Calculated properties

Formula; Space group; System; Method; Cell volume per atom [Å3/atom]; expt.
antifluorite Li2O; -; -; DFT (PBEsol); 8.0; volume = 8.26 Å³/atom (diffraction)
epsilon-Ti2N; P42/mnm; -; DFT-LDA; 11.8; volume = 12.37 Å³/atom (diffraction)
tetragonal YC2; I4/mmm; at a pressure of 12 GPa; SevenNet-0 (machine-learned potential); 12.8; YC2 (I4/mmm) at ambient pressure: volume = 13.95 Å³/atom (diffraction)
cubic Cu; Fm-3m; -; DFT (PBE); 12.0; volume = 11.49 Å³/atom (180 K, diffraction)
trigonal intermetallic RhAg; P3m1; -; DFT-LDA; 14.6; -
tetragonal ordered Sn0.5Ge0.25Si0.25; P-4m2; under uniaxial strain of +1% in the [001] direction; DFT-LDA; 26.6; -
rhombohedral B6P; R-3m; biaxially strained by +1.2% in the (0001) plane; DFT (PBEsol); 8.8; -
cubic ReO3; -; at a pressure of 20 GPa; r2SCAN meta-GGA; 12.5; ReO3 (Pm-3m) at ambient pressure: volume = 13.02 Å³/atom (diffraction)
zincite (ZnO); -; biaxially strained by -1% in the (0001) plane; MACE-MPA-0 (machine-learned potential); 12.3; unstrained ZnO (P63mc): volume = 11.90 Å³/atom (293 K, diffraction)
AuCu3-type YSn3; Pm-3m; -; DFT (PBEsol); 25.1; -
rock-salt PbSe; Fm-3m; biaxially strained by -1% in the (111) plane; PET-MAD-S 1.6 (machine-learned potential); 29.4; unstrained PbSe (Fm-3m): volume = 28.67 Å³/atom (298 K, diffraction)
zinc-blende InP; F-43m; at a pressure of 6 GPa; DFT (PBEsol); 23.6; InP (F-43m) at ambient pressure: volume = 25.41 Å³/atom (diffraction)
hexagonal close-packed Re; -; biaxially strained by -1.5% in the (10-10) plane; EAM (force field); 14.5; unstrained Re (P63/mmc): volume = 14.71 Å³/atom (diffraction)
3C-SiC; F-43m; at 3 GPa; PET-OMat-S (machine-learned potential); 10.3; SiC (F-43m) at ambient pressure: volume = 10.35 Å³/atom (diffraction)
beta-Li3Sb; -; under uniaxial strain of +0.5% in the [111] direction; revTPSS; 17.1; unstrained Li3Sb (Fm-3m): volume = 17.64 Å³/atom (diffraction)
hexagonal BN; P63/mmc; -; GFN1-xTB (tight binding); 5.6; BN (F-43m): volume = 5.91 Å³/atom (diffraction)